DFT results

According to r²SCAN, AgAl2O(BO3)2 [C2] has a volume of 13 Å³/atom.

At the r²SCAN level, rhombohedral Sc8CN3S4 [R-3m, #166] shows a volume of 15 Å³/atom.

According to r²SCAN, In3Ga5O12 [Ia-3d] has a volume of 11 Å³/atom.

At the r²SCAN level, tetragonal NiPdCu [I4mm, #107] shows a volume of 12 Å³/atom.

According to r²SCAN+rVV10, rhombohedral RbBiBe2Cl8 [R-3, #148] has a volume of 25 Å³/atom.

At the r²SCAN level, MnNi3Ga2 [P-3m1] shows a volume of 12 Å³/atom.

According to r²SCAN, orthorhombic Mg6AgSn5 [Cmmm, #65] has a volume of 23 Å³/atom.

As measured, Fe3Se4 (C2/m) has a volume of 17.70 Å³/atom (diffraction). At the r²SCAN level, triclinic Fe3Se4 [P-1, #2] shows a volume of 21 Å³/atom.

According to r²SCAN, cubic Sr2RhHfO6 [Fm-3m, #225] has a volume of 13 Å³/atom.

In experiments on TiSe (P63/mmc), the volume is 17.06 Å³/atom (diffraction). At the r²SCAN+rVV10 level, monoclinic TiSe [P2_1/m, #11] shows a volume of 18 Å³/atom.

According to r²SCAN+U+rVV10, monoclinic MnGa2Br4Cl4 [C2/m, #12] has a volume of 28 Å³/atom.

At the r²SCAN level, SrCaNi2P2 [P-3m1] shows a volume of 19 Å³/atom.

At the r²SCAN level, tetragonal Cu5ZnAl4 [P4/mmm, #123] shows a volume of 13 Å³/atom.

According to r²SCAN, cubic Ca6Mg23 [Fm-3m, #225] has a volume of 27 Å³/atom.

At the r²SCAN level, Zr5Fe4Cu [P4/mmm] shows a volume of 17 Å³/atom.

According to r²SCAN+U, KCa2CeBr8 [P2/m] has a volume of 36 Å³/atom.

At the r²SCAN level, tetragonal Ca2MnRh3Ge4 [P-4m2, #115] shows a volume of 18 Å³/atom.

At the r²SCAN+U level, trigonal KAgNpBr6 [P-31c, #163] shows a volume of 37 Å³/atom.

According to r²SCAN+rVV10, triclinic C16H12N2O6Zn [P-1, #2] has a volume of 10 Å³/atom.

At the r²SCAN level, cubic Tl4SrU3O12 [Im-3m, #229] shows a volume of 17 Å³/atom.

At the r²SCAN level, Fe2Pd4Pt [Immm] shows a volume of 15 Å³/atom.

At the r²SCAN level, tetragonal La4CoAg3 [P4/mmm, #123] shows a volume of 26 Å³/atom.

According to r²SCAN, Ba2AgAtO6 [R-3] has a volume of 16 Å³/atom.

At the r²SCAN level, tetragonal Pt2PdIn [I-4m2, #119] shows a volume of 16 Å³/atom.

According to r²SCAN+rVV10, orthorhombic Rb2LiTaSe4 [Fddd, #70] has a volume of 32 Å³/atom.

At the r²SCAN level, tetragonal Fe3Ir [P4/mmm, #123] shows a volume of 13 Å³/atom.

At the r²SCAN+rVV10 level, trigonal RbTlMgBr6 [P312, #149] shows a volume of 35 Å³/atom.

At the r²SCAN level, rhombohedral La3Pt7Ag2 [R-3m, #166] shows a volume of 20 Å³/atom.

According to r²SCAN, orthorhombic MnRu2 [Cmcm, #63] has a volume of 13 Å³/atom.

According to r²SCAN, orthorhombic FeRhPd2Pt2 [Pmc2_1, #26] has a volume of 14 Å³/atom.

According to r²SCAN, monoclinic Pd4BiSb [C2/m, #12] has a volume of 18 Å³/atom.

According to r²SCAN, In5Ga2Sn4 [P2/m] has a volume of 26 Å³/atom.